First-principles data

Task: estimate the MACE-MPA-0 (machine-learned potential) result for SnSrNb₂O₆ (space group P4/mmm, no. 123) (remark: without LO-TO splitting).
Answer: highest Γ-point phonon frequency 546 cm⁻¹

Q: What does PBEsol give for a two-dimensional (2D) nanosheet of ordered MoS₀.₅Se₁.₅ (+2.25% biaxial strain in its plane) (remark: without LO-TO splitting)?
A: The highest Γ-point phonon frequency is 405 cm⁻¹.

Q: What does PBEsol give for cubic perovskite PZO (remark: without LO-TO splitting)?
A: The highest Γ-point phonon frequency is 556 cm⁻¹.

Task: estimate the Tersoff (force field) result for GeSi11 (space group C2) (remark: without LO-TO splitting).
Answer: highest Γ-point phonon frequency 533 cm⁻¹

Q: What does PBEsol give for MgCdAl₄O₈ (space group F4̄3m, no. 216) (remark: without LO-TO splitting)?
A: The highest Γ-point phonon frequency is 809 cm⁻¹.

Task: estimate the SevenNet-l3i5 (machine-learned potential) result for ZnSc₂PbO₆ (space group P6̄m2, no. 187) (remark: without LO-TO splitting).
Answer: highest Γ-point phonon frequency 636 cm⁻¹

Task: estimate the r2SCAN result for B2 TmMg (space group Pm3̄m, no. 221) (remark: without LO-TO splitting).
Answer: highest Γ-point phonon frequency 210 cm⁻¹

Q: What does PBE+D3 give for zinc-blende GaP (space group F-43m) (remark: without LO-TO splitting)?
A: The highest Γ-point phonon frequency is 351 cm⁻¹.
As measured, it has a highest zone-centre phonon of 364.8 cm⁻¹ (far-infrared ellipsometry).